Calculated properties

| Crystal | Symmetry | Case | expt. | Functional | Remark | Result |
|---|---|---|---|---|---|---|
| CaSrGe | No. 62 | temperature: 300, doping: 20 | - | a constant relaxation time in r2SCAN with spin-orbit coupling | - | S (n-type, 10²⁰ cm⁻³, 300 K, constant τ) -54 μV/K; Seebeck coefficient at 300 K and a hole concentration of 10²⁰ cm⁻³ in the constant relaxation time approximation 184 μV/K |
| LaSnO | P4/nmm | - | - | r²SCAN | - | bulk modulus K 72 GPa |
| ZnMoO4 | P2/c | - | ZnMoO4 (P-1): formation enthalpy -1139.7 kJ/mol, or -1.9687 eV/atom | r2SCANh | - | heat of formation -1.97 eV/atom |
| NaCu15P16N32 | I-4 | - | - | r2SCANh | - | heat of formation -0.34 eV/atom |
| BiMnO5As | No. 2 | - | - | r2SCAN+U | - | heat of formation -1.69 eV/atom |
| Bi2Ge3Te6 | No. 160 | - | Bi2Ge3Te6 (R-3m): formation enthalpy -234 kJ/mol, or -0.22 eV/atom | r2SCAN+rVV10 | - | heat of formation -0.11 eV/atom |
| Au3RhZr2 | No. 123 | - | - | r²SCAN | - | theoretical density 13.22 g/cc; energy above the convex hull of competing phases 197 meV atom⁻¹; atomization energy per atom 5.03 eV/atom; N(E_F) 0.73 per eV per atom |
| TcCd8Hg3Te12 | No. 1 | - | - | r2SCAN+rVV10 | - | heat of formation -0.31 eV/atom |
| Al2SbAs | No. 122 | Ge_As | - | r2SCAN+rVV10, against HSE06's band edges | - | distance of the deepest charge transition level from the closer band edge 0.08 eV; depth of the impurity acceptor level above the top of the valence band 0.08 eV |
| AlSr3O4F | No. 140 | - | - | r²SCAN | - | heat of formation -3.35 eV/atom |
| ScTe2 | Immm | - | - | r2SCAN+rVV10 | - | shear modulus μ 28 GPa; Young's modulus of elasticity 73 GPa |
| CsHgBi | P63/mmc | (11-23) surface | - | RPBE | perhaps lowered by a distortion | γ_surf 0.11 J m-2 |
| Al4ZnAs4Se | No. 160 | - | - | HSE06 | - | calculated min. direct gap 2.49 eV; calculated band gap including spin-orbit coupling 2.04 eV |
| WPa3Li12Se16 | No. 1 | - | - | r²SCAN | - | calculated band-gap energy 0.62 eV |
| B2 YRh | Pm-3m | - | formation enthalpy -152.2 kJ/mol, or -0.7887 eV/atom (powder, direct synthesis calorimetry at 1473 K) | LDA | - | heat of formation -0.83 eV/atom |
| ZnBi2O4 | No. 130 | (001) face | - | r²SCAN | - | γ_surf 0.40 J m-2 |
| BaPb2(CO3)2F2 | R-3m | - | - | HSE06 | - | calculated band-gap energy 5.43 eV |
| thorium germanate | No. 88 | (001) face | - | r²SCAN | - | γ_surf 1.08 J m-2 |
| ZnNi2Tb2 | No. 71 | H_i | - | r²SCAN | 4f moments left out | binding energy for single-H insertion 0.35 eV; volume change on inserting one H atom 3.3 Å3; total magnetic moment of the cell with one extra H atom relative to the pristine cell 0.00 μB |
| HgMg3Te4 | No. 215 | - | - | r2SCANh | - | magnetic moment 0.00 μB/atom |
| L12 scandium trialuminide | - | - | - | r²SCAN | - | volume per atom 17.0 Å³/atom |
| Ga4Mn | No. 229 | V_Mn (q = 0), manganese chemical potential at its upper limit | - | r²SCAN | - | E_f 2.60 eV |
| Ta3B2 | No. 127 | (301) face | - | PBEsol | - | electron work function 4.25 eV |
| Ag12Al12TeSe12S11 | P1 | - | - | r2SCANh | - | heat of formation -0.84 eV/atom |